Computed values

InIr4Ca2Ge3 (P-4m2), -1.2% uniaxial strain along [001]
functional: MACE-MPA-0 (machine-learned potential)
V/N: 19 Å3/atom

Bi4Ca4K2RbCs (I4mm)
functional: HSE
formation energy per atom: -0.8 eV atom⁻¹

TiMoCo6 (P-6m2)
functional: MACE-MPA-0 (machine-learned potential)
C44: 69.71 GPa
ν_VRH: 0.301
polycrystalline P-wave velocity: 5.980 km/s
transverse sound velocity vt of the polycrystalline aggregate: 3.190 km/s
Debye temperature ΘD from the average sound velocity: 468.1 K

InZn7N2 (P4/mmm)
functional: MACE-MPA-0 (machine-learned potential)
C44: 1.84 GPa
ν_VRH: 0.445

VAu2 (Cmcm), -4.5% uniaxial strain along [100]
functional: HSE
remark: doubtful
calculated band gap Eg: 0.0 eV

LaKCl4 (P4/mmm)
functional: PET-MAD-S 1.6 (machine-learned potential)
formation energy per atom: -2.6 eV atom⁻¹

Ir2NiSe4 (C2/m), -2.4% uniaxial strain along [001], other dimensions held
functional: GGA-PBEsol
electronic density of states near the Fermi level (within about 0.2 eV): 0.664 states/eV per atom
elastic strain energy: 4.964 meV per atom
applied uniaxial stress (σ > 0 for tension): -3.910 GPa

CoNaCs2C6N6 (Fm-3m)
functional: PET-OMat-S (machine-learned potential)
V/N: 21 Å3/atom

SnRhSc (Pnma)
functional: PBEsol+DMFT
largest persistent d-electron local moment in the paramagnet: 0.031 μB
max. instantaneous d moment: 1.168 μB
quasiparticle mass renormalisation: 1.043

PtCo3Pd3Mn (P4mm), on the lattice of MnFe3Co3Pt
functional: optB88-vdW
calculated band gap Eg: 0.0 eV

TaAuBr6 (R-3), at 4 GPa
functional: mTASK
remark: doubtful
mh* (harmonic average over directions): 0.623 m_e

GaAlZn2Ag2Se6 (P1), -3% uniaxial strain along [010]
functional: MACE-MPA-0 (machine-learned potential)
V/N: 25 Å3/atom

GaAl6P4As3 (R3m), +1.6% biaxial strain in the (0001) plane
functional: r²SCAN
electron effective mass: 0.35 m_e

Ca2Pd4As3Sb (P-4m2)
functional: GGA-PBEsol
V/N: 19 Å3/atom

ordered HfS0.5Se1.5 (Fmm2)
functional: LDA
remark: doubtful: it includes the strain energy of another functional's geometry
formation energy per atom: -1.1 eV atom⁻¹

C8H24Ga2N2 (P2_1/c)
functional: r2SCAN+D4
V/N: 9 Å3/atom

TcPt3O6 (Cmmm), -1.5% biaxial strain in the (010) plane
functional: r2SCAN+SOC
electronic density of states near the Fermi level (within about 0.2 eV): 0.375 states/eV per atom
elastic strain energy: 6.164 meV per atom
avg. in-plane stress (+ = tension): -5.707 GPa

NaInAsH (P63mc)
functional: r²SCAN
bulk elastic modulus: 31 GPa

scandium sesquisulfide (Fddd), -1.6% uniaxial strain along [001]
functional: HSE
longest Sc bond length in the first coordination shell: 2.609 Å
mean transverse strain ε_trans: 0.378 %

MgLiAsO4 (I-4)
functional: HSE
remark: without LO-TO splitting
ω_max(Γ): 854 cm^-1

Al3Ir2RuSc3 (P-62m)
functional: GGA-PBEsol
remark: doubtful
electronic density of states near the Fermi level (within about 0.2 eV): 0.777 states/eV per atom

Hf2Cu2In2Se5S (Pm), +3% uniaxial strain along [100], other dimensions held
functional: HSE
calculated band gap Eg: 1.1 eV

ZrO2 (Pca21), +3% biaxial strain in the (010) plane
functional: LDA
calculated minimum direct energy gap: 3.867 eV
experiment: unstrained ZrO2 (monoclinic, P21/c): smallest direct gap = 5.3 eV (electron energy loss spectroscopy)

NbGaBa2O6 (P4/mmm), -2.4% uniaxial strain along [100]
functional: GGA-PBEsol
remark: without LO-TO splitting
ω_max(Γ): 676 cm^-1

AlCu5NiRu (Pmm2), at 2 GPa
functional: LDA
calculated band gap Eg: 0.0 eV

Sn3Zn6In2Sr4Ge5 (Fmm2)
functional: r²SCAN
lattice parameter a: 9.162 Å
lattice parameter b: 9.275 Å
c: 21.77 Å
calculated density: 6.074 g/cm^3
mean nearest-neighbour (NN) spacing: 2.778 Å
shortest Zn nearest-neighbour distance: 2.465 Å

Sn3Fe3V2 (Pmmm)
functional: SevenNet-0 (machine-learned potential)
formation energy per atom: 0.1 eV atom⁻¹

Mg3Hg4Se7 (R3m), R3m order with 29% unlike pairs
functional: r²SCAN
V/N: 28 Å3/atom

Fe2SrBaO6 (P4/mmm), +4.5% shear strain between [001] and [100]
functional: PBEsol+DMFT
largest persistent d-electron local moment in the paramagnet: 3.758 μB
max. instantaneous d moment: 3.920 μB

C4H4GaI3N2 (P-1)
functional: rVV10
remark: doubtful
mh* (harmonic average over directions): 1.682 m_e

vanadium digermanide (I4/mmm)
functional: vdW-DF3-opt1
bulk elastic modulus: 140 GPa

Cu7Ni5 (P3m1), -1.2% biaxial strain in the (0001) plane
functional: GGA-PBEsol
lattice parameter a: 2.453 Å
c: 24.70 Å
calculated density: 9.522 g/cm^3
mean nearest-neighbour (NN) spacing: 2.451 Å
shortest Ni nearest-neighbour distance: 2.441 Å
longest Ni bond length in the first coordination shell: 2.500 Å